DFT results

| formula | space group | case | method | remark | cell volume per atom [A^3/atom] | experiment |
|---|---|---|---|---|---|---|
| C2H14F4O5TeZr | P-1, No. 2 | - | SevenNet-0+D3(BJ) (machine-learned potential) | - | 10.0 | - |
| Pd5Ru | C2/m, No. 12 | +1.6% uniaxial strain along [100] | SOGGA | - | 14.2 | - |
| WMoTa2Si2C6 | Cm, No. 8 | +2.4% biaxial strain in the (001) plane | r2SCAN+D3(BJ)-ATM | - | 12.6 | - |
| CoFe2Ge | F-43m, No. 216 | - | r²SCAN | - | 11.6 | - |
| Cr10WRe | P-1, No. 2 | +2% biaxial strain in the (001) plane | PET-OMat-S (machine-learned potential) | - | 12.6 | - |
| SnPbSeTe | P4mm, No. 99 | - | PET-OMat-S (machine-learned potential) | - | 32.0 | - |
| VTa4CrB6 | P2/m, No. 10 | - | r²SCAN | - | 11.1 | - |
| YScSe3 | P2_1/m, No. 11 | - | SevenNet-l3i5 (machine-learned potential) | - | 27.3 | - |
| Au3CuIn2 | P3m1 | - | GGA-PBEsol | - | 18.1 | - |
| AlNi5Nb2 | Pmmm, No. 47 | - | PET-OMat-S (machine-learned potential) | doubtful: it relaxed to a cell whose proportions differ from the given one's by over 8% | 13.1 | - |
| EuHCl | P4/nmm, No. 129 | -0.5% uniaxial strain along [110] | GGA-PBEsol | - | 17.3 | - |
| Bi2AgF8 | C2/m, No. 12 | - | WC | - | 13.4 | - |
| MnFeO3 | P2_1/m, No. 11 | - | GGA-PBEsol | - | 10.2 | - |
| NbTlNa2O4 | I-42m, No. 121 | - | SCAN | - | 16.4 | - |
| FeCs2Se2 | Ibam, No. 72 | - | HSE | - | 36.3 | - |
| Al5IrFe4 | P4/mmm, No. 123 | - | SevenNet-l3i5 (machine-learned potential) | - | 12.1 | - |
| TiMg2O4 | I-42d, No. 122 | - | rigid-ion Morse (force field) | - | 12.8 | - |
| Bi2SnHg | Fm-3m, No. 225 | at 1.5 GPa | GGA-PBEsol | - | 27.0 | - |
| CaO | - | +1.2% uniaxial strain along [110] | HSE | - | 13.9 | unstrained CaO (Fm-3m): volume = 13.97 Å³/atom (293 K, diffraction) |
| Zn2Mg2TeS3 | Cm, No. 8 | - | r²SCAN | - | 23.2 | - |
| WV2SiGe5 | P1, No. 1 | -2.4% uniaxial strain along [010] | PET-MAD-S 1.6 (machine-learned potential) | - | 14.0 | - |
| Ni4CaSr3O8 | Pm, No. 6 | - | r²SCAN | - | 12.5 | - |
| 1T-NbTe2 | - | -0.8% uniaxial strain along [11-20] | PBEsol+D3(BJ)-ATM | - | 23.7 | unstrained NbTe2 (C2/m): volume = 26.20 Å³/atom (diffraction) |
| WS3 | Pm-3m, No. 221 | +0.5% uniaxial strain along [111] | r²SCAN | doubtful: the k-mesh, or the interpolation on it, may be too coarse | 25.4 | - |